First-principles data

monoclinic NaSbS$_{2}$ by an optimally tuned hybrid (PBE-based) -> tuned short-range Hartree–Fock exchange fraction 26.8 %, spread of the WF selected for tuning 1.99 Å²
tetragonal CaLaAlO$_{4}$ (space group I4mm) by r2SCAN -> modulus of rigidity 90 GPa, modulus of elasticity 230 GPa
cubic UVF$_{6}$ (space group Fm$\bar{3}$m) by r2SCANh -> formation enthalpy -3.85 eV atom⁻¹
Sr (space group Fm-3m), no spin by r2SCAN+D3 -> volume 55.5 A^3/atom; vs experiment: Sr (Fm-3m): volume = 56.32 Å³/atom (diffraction)
Ta2VRe (space group P4/mmm) by r2SCAN -> largest atomic magnetic moment 0.98 μB, net magnetization 0.00 T, abs((N_↑ − N_↓)/(N_↑ + N_↓)) at E$_{F}$ 0.0 %, energy of the lowest non-ferromagnetic order relative to the ferromagnetic state -19 meV per magnetic atom
LiSnP (space group P63mc) by rev-vdW-DF2 -> magnetic moment per atom 0.00 μB/atom
hexagonal CeNiAl (space group P$\bar{6}$2m), compare: mixture by RPBE -> RPBE equilibrium volume 19.16 A^3/atom, E$_{form}$ (GGA-RPBE) -0.573 eV atom⁻¹
monoclinic TaVO$_{3}$(OH) (space group P2$_{1}$) by r2SCAN+rVV10 -> calculated bandgap energy 0.80 eV
tetragonal Ti$_{2}$WCrOs$_{4}$ (space group I4/mmm) by r2SCAN -> formation enthalpy -0.32 eV atom⁻¹
Ca2ThI6 (space group P2/m) by r2SCAN+rVV10 -> magnetic moment per atom 0.00 μB/atom
monoclinic Rb$_{3}$CuZrS$_{4}$ (space group C2) by r2SCAN -> calculated bandgap energy 2.20 eV
L12 FePd$_{3}$ (space group Pm$\bar{3}$m) by r2SCAN -> ρ$_{calc}$ 10.83 g/cm^3, energy above the lowest-energy combination of other phases 2 meV/atom, E$_{coh}$ per atom 4.40 eV atom⁻¹, density of states at the Fermi level 0.46 per eV per atom
dolomite-type BaSn(BO$_{3}$)$_{2}$ by PBE -> calculated direct band gap 3.89 eV
tetragonal Cs$_{2}$NiO$_{2}$ (space group I4/mmm), (001)-oriented surface, against: water by band alignment (HSE06, as a correction to r2SCAN) -> height of the HSE06 conduction band edge above the water reduction level at pH 7 4.02 eV, band-edge overpotential for oxygen evolution χ(O₂) at pH 7 (HSE06) -1.04 eV, min(HER margin, OER margin) at pH = 7 from HSE06 -1.04 eV
tetragonal Pt$_{2}$BeAl (space group P4/mmm) by r2SCAN -> magnetic moment per atom 0.00 μB/atom
orthorhombic CsAlH$_{2}$ (space group Cmcm) by HSE06 -> calculated bandgap energy 1.39 eV
monoclinic Cs$_{3}$Mo$_{5}$S$_{10}$F$_{3}$ (space group C2) by r2SCAN+rVV10 -> volume 20.8 A^3/atom
orthorhombic NpRhGe (space group Pnma) by PBE -> volume 18.8 A^3/atom
cubic Cu$_{6}$B$_{24}$S$_{13}$ (space group F23) by r2SCANh -> calculated direct band gap 2.52 eV, ρ$_{calc}$ 2.98 g/cm^3, energy above the lowest-energy combination of other phases -38 meV/atom
triclinic Ba$_{5}$PdSn$_{4}$ (space group P$\bar{1}$) by r2SCAN -> volume 38.6 A^3/atom
tetragonal BaMnAsF (space group P4/nmm) by r2SCAN -> bulk modulus 53 GPa
orthorhombic Na$_{2}$Ni$_{3}$S$_{4}$ (space group Fmmm) by HSE06 -> calculated direct band gap 1.97 eV
ZnNi3O6 (space group R3) by r2SCAN+U -> largest atomic magnetic moment 1.59 μB, net magnetization 0.25 T, energy of the lowest non-ferromagnetic order relative to the ferromagnetic state 10 meV per magnetic atom
orthorhombic BiAc$_{4}$O$_{4}$Br (space group Cmmm) by r2SCAN+rVV10 -> formation enthalpy -3.17 eV atom⁻¹
monoclinic Al$_{2}$O$_{2}$ClF (space group P2$_{1}$/m) by r2SCAN+rVV10 -> magnetic moment per atom 0.00 μB/atom
orthorhombic UO$_{2}$Cl$_{2}$ (space group Pnma) by r2SCAN -> bulk modulus 28 GPa
monoclinic K$_{2}$ZrGe$_{2}$O$_{7}$ (space group C2/c) by r2SCAN -> ρ$_{calc}$ 4.08 g/cm^3, energy above the lowest-energy combination of other phases -45 meV/atom, E$_{coh}$ per atom 5.35 eV atom⁻¹
trigonal Ag$_{2}$PdCl$_{6}$ (space group P$\bar{3}$1m) by r2SCAN+rVV10 -> formation enthalpy -0.66 eV atom⁻¹
A15 V$_{3}$Sn (space group Pm$\bar{3}$n), spin polarisation off by r2SCAN -> formation enthalpy -0.10 eV atom⁻¹; vs experiment: V3Sn (cubic, Pm-3n): formation enthalpy = -66.9 kJ/mol, or -0.173 eV/atom (298 K)
PbThO2(TeO3) (space group Cm) by r2SCANh -> volume 16.8 A^3/atom
monoclinic Ba$_{2}$Pt$_{3}$O$_{8}$ (space group C2/m), compare: mixture by RPBE -> RPBE equilibrium volume 16.20 A^3/atom, E$_{form}$ (GGA-RPBE) -1.150 eV atom⁻¹
monoclinic Li$_{2}$Pd$_{5}$F$_{12}$ (space group C2/m) by r2SCAN -> formation enthalpy -1.75 eV atom⁻¹